DFT results

With HSE03, we obtain for carbon replacing nitrogen (site 6 of 6) in Al<sub>5</sub>GaN<sub>6</sub> (P3m1) (1 in every 24 substituted) (remark: doubtful) a total spin magnetic moment of the cell of 1 μ_B. With PBE+D3(BJ), we obtain for Cd2Cl3Br (P3m1) a volume per atom of 26 Å3/atom. Calculations on a (1 1 0)-oriented TiW<sub>4</sub> surface (C2/m) (t<sub>film</sub> = 8.4 Å) with DFT-r2SCAN (remark: doubtful: it includes the strain energy of another functional's geometry) yield a surface formation energy of 3.6 J/m². Calculations on Mn3Ir (P63/mmc) with DFT-PBE yield a ΔH<sub>f</sub> of -0.2 eV per atom. With DFT-PBE, we obtain for rhombohedral BiFeO<sub>3</sub> (R3c) (remark: not the ground state) a largest local spin magnetic moment μ<sub>spin</sub> of 3.654 μ_B. Measurements on it find an ordered moment of 3.9 μB (for Fe, give or take 0.2, including the spin that spreads onto neighbouring oxygen, at 5 K, by inelastic neutron scattering, on a single crystal). Calculations on a neutral tellurium-on-bismuth antisite defect in Bi<sub>2</sub>Sb<sub>2</sub>Se<sub>3</sub>Te<sub>3</sub> (P-1) (supercell of 30 atoms) with RPBE+D3 yield a calculated ε(lowest unoccupied) − ε(highest occupied) of 0.000 eV. Calculations on CoPd<sub>2</sub>Ni<sub>3</sub> (Amm2) with DFT-PBE yield a magnetic moment per atom of 0.8 Bohr magnetons per atom. Calculations on ordered In<sub>0.25</sub>Ga<sub>0.75</sub>Se (Cm) with rev-vdW-DF2 yield a volume per atom of 26 Å3/atom. Calculations on AgCuAl<sub>3</sub> (P3m1) with MACE-MPA-0 (machine-learned potential) yield an elastic modulus C<sub>44</sub> of 25.22 GPa. With optB88-vdW, we obtain for a neutral Ge vacancy (site 4 of 4) in Sn3Si5C4Ge4 (P3m1) (48-atom cell) (remark: doubtful: the cells may differ in a second way, such as a distortion that only some of them made, so their differences needn't come from the stated change) a D(E) averaged from about 0.4 eV below to about 0.4 eV above E<sub>F</sub> of 0.122 states/eV per atom. With SCAN, we obtain for the (010) surface of TiO2-II (Pbcn) (11.0 Å film) a conduction band minimum below the vacuum level of 4.5 eV. Experiment gives TiO2 (rutile, P42/mnm) an electron affinity of 4 eV (single crystal, derived from Au barrier height, assuming effective mass 9 m0, Au Schottky barrier). With DFT-PBEsol, we obtain for a neutral Al vacancy (site 3 of 3) in Ti2Al5 (R-3m) (28-atom cell) a D(E) averaged from about 0.4 eV below to about 0.4 eV above E<sub>F</sub> of 0.681 states/eV per atom. With RPBE, we obtain for antimony replacing molybdenum in NbMoS<sub>2</sub>Se<sub>2</sub> (P3m1) (1 in every 4 substituted) (remark: doubtful: it includes the strain energy of another functional's geometry) a ΔE<sub>sub</sub> of 3.9 eV. Calculations on V substituting for W in Na2WO4 (Fd-3m) (1 in 4) with vdW-DF (remark: doubtful: it includes the strain energy of another functional's geometry) yield a ΔE<sub>sub</sub> of 1.8 eV. Calculations on a (0 0 1)-oriented TaW<sub>2</sub> surface (Fmmm) (t<sub>film</sub> = 6.8 Å) with WC yield a D(E) averaged from about 0.2 eV below to about 0.2 eV above E<sub>F</sub> of 0.884 states/eV per atom. Calculations on a neutral V vacancy in Ta2VB6 (R-3m) (36-atom cell, from the pure elements) with MACE-MPA-0 (machine-learned potential) yield a defect formation energy of 2.6 eV. With WC, we obtain for a two-dimensional crystal of AgBiPCl (+1% in-plane biaxial strain) (remark: doubtful) a valence band maximum below the vacuum level of 4.0 eV. With DFT-PBE, we obtain for Heusler TiFe<sub>2</sub>Sn (Fm-3m) (remark: doubtful: so small a gap may close between the k-points) a calculated band-gap energy of 0.1 eV. Calculations on the (11-20) surface of TiWC2 (R-3m) (4.5 Å film) with r2SCAN+rVV10 yield a work function of 4.3 eV. Calculations on Zr<sub>3</sub>TaC<sub>4</sub> (Pm-3m) with PW91 yield a D(E) averaged from about 0.4 eV below to about 0.4 eV above E<sub>F</sub> of 0.220 states/eV per atom. Calculations on ordered Ta<sub>1.5</sub>Nb<sub>0.5</sub>O<sub>5</sub> (Pm) with MACE-MPA-0 (machine-learned potential) (remark: doubtful: it relaxed to a cell whose proportions differ from the given one's by over 8%) yield a G<sub>Hill</sub> of 24.29 GPa, a VRH Young's modulus of 60.45 GPa and a mixing energy relative to Ta<sub>2</sub>O<sub>5</sub> and Nb<sub>2</sub>O<sub>5</sub> in the Pbam structure of -0.355 meV atom⁻¹. Calculations on substitutional antimony in trigonal Se (P3<sub>2</sub>21) (1 in every 27 substituted) with DFT-PBEsol yield a unit cell dimension a of 4.032 angstrom, a c-axis lattice parameter of 5.132 angstrom, an average nearest-neighbor distance at the 2-coordinate dopant site of 2.658 angstrom and a relative change in volume per atom of -0.239 %. Calculations on a neutral interstitial hydrogen atom in L-SbOF (24-atom cell, chemical potentials of the pure elements) with SCAN (remark: doubtful: it includes the strain energy of another functional's geometry) yield a defect formation energy of 1.5 eV. With PET-OMat-S (machine-learned potential), we obtain for a neutral Sn-on-Cu antisite in CoCuSn2 (P-3m1) (36-atom cell, from the pure elements) a defect formation energy of 0.7 eV.